{"compound": "(11-20)-oriented trigonal TiSiC2 surface", "space_group": "P3m1, #156", "system": "6.4 Å thick layer", "method": "PBE", "mean nearest-neighbor separation [Å]": 1.884, "slab thickness d between the centres of the outermost atoms [Å]": 5.016, "minimum nearest-neighbour distance [Å]": 1.793}
{"compound": "rhombohedral ordered In1.5Al0.5O3", "space_group": "R3, #146", "system": "neutral interstitial O (O_i), 40-site supercell, all Δμ = 0 relative to the elemental phases", "method": "MACE-MPA-0 (machine-learned potential)", "energy of formation [eV]": 1.8}
{"compound": "(001)-oriented orthorhombic CaBi2 surface", "space_group": "Cmcm, #63", "system": "4.5 Å thick layer", "method": "PET-OMat-S (machine-learned potential)", "surface energy [J/m2]": 0.4}
{"compound": "triclinic Si5CSn4", "space_group": "P1, #1", "method": "HSE06", "remark": "doubtful: the step to a band edge, which was taken from another method's bands, may not hold here", "calculated band-gap energy [eV]": 0.0}
{"compound": "(100)-oriented monoclinic Ag2In5 surface", "space_group": "C2/m, #12", "system": "5.0 Å thick layer", "method": "PBE", "work function φ [eV]": 4.0}
{"compound": "monoclinic Hg2ZnTe3", "space_group": "Cm, #8", "system": "Al on the Zn site (Al_Zn), sublattice concentration 1/5", "method": "LDA", "cell length a [Å]": 7.730, "unit-cell parameter b [Å]": 13.41, "lattice constant c [Å]": 4.434, "average bond length at the dopant site (4 nearest neighbors) [Å]": 2.636, "relative variation of the volume per atom [%]": 1.062}
{"compound": "(010)-oriented orthorhombic ordered PdGe0.5Si0.5 surface", "space_group": "Pmc21, #26", "system": "6.3 Å thick layer", "method": "r²SCAN", "surface energy [J/m2]": 1.6}
{"compound": "(110)-oriented CsCl-type cobalt monosilicide surface", "system": "11.7 Å thick layer", "method": "PBE", "work function φ [eV]": 4.8, "experiment": "CoSi (P213): work function = 4.87 eV (polycrystal)"}
{"compound": "(11-20)-oriented trigonal AlBN2 surface", "space_group": "P3m1, #156", "system": "5.7 Å thick layer", "method": "HSE06@PBE", "calculated lowest direct bandgap [eV]": 3.560}
{"compound": "triclinic ordered Sb2Se1.5Te1.5", "space_group": "P-1, #2", "method": "HSE06", "remark": "doubtful: the step to a band edge, which was taken from another method's bands, may not hold here", "calculated E_gap (HOMO-LUMO) [eV]": 0.000}
{"compound": "(0001)-oriented rhombohedral ordered Sn0.5Ge0.5 surface", "space_group": "R-3m, #166", "system": "H-passivated thin film, t = 21.2 Å", "method": "PBE", "electron affinity χ [eV]": 4.3}
{"compound": "tetragonal Ta4CN2", "space_group": "I4/mmm, #139", "system": "O on the N site (O_N), 25% O-doped", "method": "LDA", "DOS near EF (about ±0.4 eV) [states/eV per atom]": 0.397}
{"compound": "tetragonal LaNi2As2", "space_group": "P4/nmm, #129", "system": "Si on the As site (Si_As) (5-fold site), 12.5% Si-doped", "method": "PBE", "DOS near EF (about ±0.4 eV) [states/eV per atom]": 0.520}
{"compound": "Pt2NiTe3", "system": "(100)-oriented slab, about 8 Å thick, orientation given in the ordered crystal's axes, with selenium in place of the outermost tellurium", "method": "WC", "DOS near EF (about ±0.2 eV) [states/eV per atom]": 0.448}
{"compound": "orthorhombic HPbOBr", "space_group": "Pnma, #62", "system": "neutral Pb antisite on the Br site (Pb_Br), 32-site supercell, all Δμ = 0 relative to the elemental phases", "method": "r²SCAN", "energy of formation [eV]": 4.3}
{"compound": "(100)-oriented orthorhombic Ti2CN surface", "space_group": "Pmmn, #59", "system": "9.0 Å thick layer", "method": "LDA", "remark": "doubtful: it includes the strain energy of another functional's geometry", "surface energy [J/m2]": 3.7}
{"compound": "orthorhombic MnFeNi", "space_group": "Pmmm, #47", "method": "MACE-MPA-0 (machine-learned potential)", "GH [GPa]": 93.55, "Young's modulus (Voigt–Reuss–Hill average) [GPa]": 225.6, "Poisson's ratio from the Hill-averaged bulk and shear moduli": 0.206, "polycrystalline longitudinal sound velocity [km/s]": 5.525, "transverse sound velocity vt of the polycrystalline aggregate [km/s]": 3.363, "θD^el [K]": 492.3, "experiment": "MnFeNi (alloy, Fm-3m): shear modulus = 76.1 GPa (293 K)"}
{"compound": "orthorhombic TiNiGe2", "space_group": "Pmn21, #31", "method": "PBEsol", "V/N [Å^3/atom]": 14}
{"compound": "trigonal Zn6S5Se", "space_group": "P3m1, #156", "system": "As on the S site (As_S) (site 5 of 5), sublattice concentration 1/20", "method": "PBEsol", "remark": "doubtful: the moment doesn't fit the electron count, so bands are partly filled on this k-mesh", "calculated widest gap in the density of states around EF [eV]": 1.402, "calculated E_gap (HOMO-LUMO) [eV]": 0.000}
{"compound": "hexagonal CaMgSi (calcium magnesium silicide)", "space_group": "P-6m2, #187", "system": "(11-20) facet, 11.4 Å thick layer", "method": "PBEsol", "mean nearest-neighbor separation [Å]": 2.793, "slab thickness d between the centres of the outermost atoms [Å]": 9.872, "minimum nearest-neighbour distance [Å]": 2.587}
{"compound": "monoclinic ZrSnS4", "space_group": "P2/m, #10", "system": "freestanding sheet, number of layers: 1", "method": "B3LYP", "valence band maximum below the vacuum level [eV]": 7.4}
{"compound": "orthorhombic HfTiZr2O8", "space_group": "C222, #21", "method": "PBE", "V/N [Å^3/atom]": 14}
{"compound": "hexagonal MoP (molybdenum monophosphide)", "space_group": "P63/mmc, #194", "system": "C on the P site (C_P), 25% C-doped", "method": "revPBE", "DOS near EF (about ±0.4 eV) [states/eV per atom]": 0.419}
{"compound": "(11-20)-oriented trigonal Ga2AlSbAs2 surface", "space_group": "P3m1, #156", "system": "4.1 Å thick layer", "method": "PBEsol", "surface energy [J/m2]": 0.5}